Calculated properties

Compound  Space group  System  experiment  Functional  Remark  Top optical phonon [cm⁻¹]
rock-salt ZrN  Fm-3m  -  -  GGA-PBEsol  without LO-TO splitting  496
B6La  Pm-3m  -  highest zone-centre phonon 1258 cm⁻¹ (single crystal, A1g mode, highest of the Raman-active modes, Raman scattering)  PET-MAD-S 1.6 (machine-learned potential)  without LO-TO splitting  1032
alpha-CTa2  -  -  -  PET-MAD-S 1.6 (machine-learned potential)  without LO-TO splitting  606
GaIn3Se2Te2  P3m1  -  -  PET-OMAD-S+D3(BJ) (machine-learned potential)  without LO-TO splitting  253
As6AuGa3In2  P3m1  -  -  PET-OMAD-S (machine-learned potential)  without LO-TO splitting  254
AgCoO2  R-3m  +0.75% uniaxial strain along [0001]  -  GGA-PBEsol  without LO-TO splitting  616
BaHBr  P4/nmm  on the lattice of BaFBr  -  GGA-PBE  without LO-TO splitting  821
CGe2Si  P-4m2  uniaxially strained by +0.5% along [100]  -  GFN1-xTB (tight binding)  without LO-TO splitting  455
rock-salt CsI  -  biaxially strained by +3% in the (001) plane  unstrained CsI (Pm-3m): highest zone-centre phonon 63.71 cm⁻¹ (measured phonon dispersion)  LAK  without LO-TO splitting  75
CoRuSi4  P4/mmm  -  -  PET-OMat-S (machine-learned potential)  without LO-TO splitting  343
CuInF4  C2/m  -2.4% biaxial strain in the (001) plane  -  PBE+D3(BJ)  doubtful; without LO-TO splitting  407
InScSn  F-43m  -  -  GGA-PBE  without LO-TO splitting  155
N2TaZr  P-3m1  -  -  r²SCAN  without LO-TO splitting  482
CdSe2Zn  R3m  using the CdZnS2 cell parameters  -  MACE-MPA-0 (machine-learned potential)  without LO-TO splitting  247
Cd2S2SeZn  Imm2  uniaxially strained by -2.4% along [010]  -  GGA-PBEsol  without LO-TO splitting  313
Br6Cs2CuIn  Fm-3m  -  -  PBE+D3  without LO-TO splitting  146